Calculated properties

EuZrGeO5 (P-1) by PBE+U => magnetic moment per atom 0.88 μ_B/atom
PbZn4SeTe4 (R3m) by r2SCAN => theoretical direct gap E_g,dir 1.018 eV
tetragonal Li2MnCoP2 (No. 115) by r²SCAN+rVV10 => E_f -0.62 eV atom⁻¹
monoclinic Na4Ag2Mn3O6 (No. 15) by PBE+U => volume per atom 14.9 Å³/atom
monoclinic HfW2Si6 (No. 12) by r2SCAN => volume per atom 14.3 Å³/atom
cubic Mg2TlAl (No. 216), with the lattice vectors of Mg2TlIn by rSCAN => theoretical E_gap 0.00 eV
tetragonal In2ZnF4 (No. 139) by PET-OMat-S (machine-learned potential) => lowest zone-centre optic mode frequency (negative when imaginary) -63.20 cm-1
cubic Cu2O (No. 224), under uniaxial strain of +4.5% in the [110] direction by PBE => volume per atom 13.6 Å³/atom; vs experiment: unstrained Cu2O (Pn-3m): volume = 12.96 Å³/atom (diffraction)